We ran GGA-PBEsol on Sc4CuAg3O8 (Imm2) and found that its cell volume per atom is 13.3 Å³ per atom.
We ran GGA-PBEsol on Rb2CaZn2S4 (C2/m) and found that its cell volume per atom is 24.3 Å³ per atom.
We ran PET-OMat-S (machine-learned potential) on Co2Ni3 (I4/mmm) and found that its cell volume per atom is 10.8 Å³ per atom.
When NbZr2Hf2N5 (Imm2) is calculated with r²SCAN, the cell volume per atom is 11.6 Å³ per atom.
We ran GGA-PBEsol on Al2PtCo (P21) and found that its cell volume per atom is 13.2 Å³ per atom.
When Ni3Pt3Ir (R-3) is calculated with PET-OMat-S (machine-learned potential), the cell volume per atom is 13.5 Å³ per atom.
When BiCa (P63/mmc) is calculated with MACE-MPA-0 (machine-learned potential), the cell volume per atom is 35.6 Å³ per atom.
When ordered Cd0.6Hg0.4Se0.6S0.4 (Cm) is calculated with r²SCAN, the cell volume per atom is 27.8 Å³ per atom.
We ran MACE-MPA-0 (machine-learned potential) on AuNiPd2 (R-3m) and found that its cell volume per atom is 15.2 Å³ per atom.
When Al3Cu2Sr4 (C2/m) is calculated with GGA-PBEsol, the cell volume per atom is 27.2 Å³ per atom.
When Zn2NiRh (Fm-3m) is calculated with r²SCAN, the cell volume per atom is 12.5 Å³ per atom.
We ran r²SCAN on Al3Ag3Cu (R3) and found that its cell volume per atom is 15.5 Å³ per atom.
We ran r²SCAN on Al8SiCN4S2 (Amm2) and found that its cell volume per atom is 13.8 Å³ per atom.
When PbSn5O8 (P2/m) is calculated with GGA-PBEsol, the cell volume per atom is 16.3 Å³ per atom.
We ran GGA-PBEsol on Sn2NiRuTa2 (I-42d) and found that its cell volume per atom is 18.4 Å³ per atom.
We ran PET-OMat-S (machine-learned potential) on ordered Ga0.75Al0.25P0.25As0.75 (Pmm2) and found that its cell volume per atom is 23.0 Å³ per atom.
When InPd3Hf2 (P-3m1) is calculated with SevenNet-0 (machine-learned potential), the cell volume per atom is 18.4 Å³ per atom.
When Ga2Se3 (gallium(III) selenide) (C2/m) is calculated with rVV10, the cell volume per atom is 25.9 Å³ per atom. When Ga2Se3 (Cc) is measured, the volume is 24.56 Å³/atom (diffraction).
We ran r²SCAN on AgInSe2 (silver indium selenide) (R3m) and found that its cell volume per atom is 28.3 Å³ per atom. Measurements on AgInSe2 (I-42d) find a volume of 27.27 Å³/atom (diffraction).
We ran HSE on SnGa2CaO6 (R-3) and found that its cell volume per atom is 13.0 Å³ per atom.
When ordered BaSe0.8Te0.2 (I4/m) is calculated with GGA-PBEsol, the cell volume per atom is 36.5 Å³ per atom.
When ordered Sr0.5Ca0.5Mg4Ge3 (I4/mmm) is calculated with TM (remark: doubtful: the cell isn't fully relaxed), the cell volume per atom is 21.8 Å³ per atom.
When Ni3Nb (P63/mmc) is calculated with GGA-PBEsol, the cell volume per atom is 11.9 Å³ per atom. Experimentally, Ni3Nb (Pmmn) has a volume of 12.44 Å³/atom (diffraction).
When Ag8Y (I4/mmm) is calculated with r²SCAN, the cell volume per atom is 18.6 Å³ per atom.